Computed values

tetragonal BaCa2PbO (P4/mmm), +1% biaxial (100) strain at constant perpendicular cell length by SevenNet-0 (machine-learned potential) -> total energy per atom referenced to zero strain 1.556 meV per atom, half-trace of the in-plane stress tensor (compression negative) 0.878 GPa
hexagonal Ga2TeSe (P-6m2), uniaxial ε_[1-100] = -3%, ε_⊥ = 0 by LDA -> computed band gap 0.19 eV; vs measured: GaTe0.5Se0.5 (alloy, monoclinic, C2/m): band gap 1.8 eV (nanostructure, photoluminescence)